DFT results

formula, symmetry, case, theory, remark, result, experiment
MgSiO3, R32, -, PET-OMat-S (machine-learned potential), -, elastic stiffness coefficient c44 116.5 GPa; Poisson's ratio (Voigt–Reuss–Hill average) 0.257; longitudinal wave speed cL in a polycrystal 9.807 km/s; transverse acoustic velocity vT in polycrystalline form 5.612 km/s; Debye temperature from elastic wave velocities 894.2 K, "MgSiO3 (bridgmanite, Pnma): transverse speed of sound = 6.69 km/s; MgSiO3 (enstatite, Pbca): Poisson's ratio = 0.22, Debye temperature = 731 K (298 K, from elastic constants, from room-temperature elastic moduli); MgSiO3 (perovskite, Pnma): longitudinal speed of sound = 10.94 km/s (298 K)"
Ti₃MoIr₂, No. 65, biaxially strained by +0.5% in the (001) plane, DFT-PBEsol, -, lowest Γ-point phonon frequency excluding acoustic modes (imaginary reported as negative) 111.6 cm⁻¹, -
CuPN2, I-42d, -, DFT-PBEsol, -, crystallographic density Dx 5.374 g/cc; mean nearest-neighbour (NN) spacing 1.757 angstrom; a 4.419 angstrom; c-axis lattice parameter 7.756 angstrom; mean distance between the copper site and the 4 closest atoms 2.066 angstrom, "a = 4.503, c = 7.616 Å (powder X-ray diffraction)"
Pb₄ZnS₃Se₂, No. 160, -, DFT-HSE06, -, calculated electronic band gap 0.97 eV, -
PbAg₂Se₂, No. 164, -, AK13, -, average high-frequency dielectric constant 10.83; isotropically averaged refractive index n(λ → ∞) 3.292, -
Zr2InC MAX phase, P63/mmc, -, DFT-HSE06, doubtful: it includes the strain energy of another functional's geometry, ΔEf -0.86 eV per atom, -
LuZr₃In₂, No. 164, -, HSEsol, -, bulk modulus K 96 GPa, -
LaAuCuGa, No. 160, -, DFT-r2SCAN, -, bulk resistivity at room temperature 60.1 μΩ cm, -
Al3AsSb2, I-4m2, -3.6% biaxial strain in the (001) plane, DFT-PBEsol, -, total energy per atom referenced to zero strain 20.85 meV per atom; mean biaxial stress (tension positive) -3.577 GPa, -
TaNb₂Mo₅, No. 139, -, DFT (LDA), -, "near-Fermi-level density of states (DOS, window half-width ≈ 0.2 eV) 0.518 states/eV per atom", -
BaSrScNbO₆, No. 8, -, DFT-r2SCAN, -, lowest Γ-point phonon frequency excluding acoustic modes (imaginary reported as negative) 10.20 cm⁻¹; average high-frequency dielectric constant 4.633; isotropically averaged refractive index n(λ → ∞) 2.153, -
wurtzite gallium arsenide, -, "[0001], [11-20] shear strain component = +6.75%", DFT-PBEsol, -, total energy per atom referenced to zero strain 11.01 meV per atom; shear stress 2.289 GPa, -
CsRbAgSb, No. 40, -, TASK, -, calculated minimum direct band gap 2.230 eV, -
LaZrZnCd, No. 139, -, DFT-HSE06, -, calculated electronic band gap 0.00 eV, -
MgZn₂S₃, No. 36, -, DFT-PBEsol, without LO-TO splitting, ω_max(Γ) 349 cm⁻¹, -
HfSn₄S₆Se₄, No. 156, -, PET-OMat-S+D3(BJ) (machine-learned potential), -, elastic stiffness coefficient c44 11.09 GPa; Poisson's ratio (Voigt–Reuss–Hill average) 0.252, -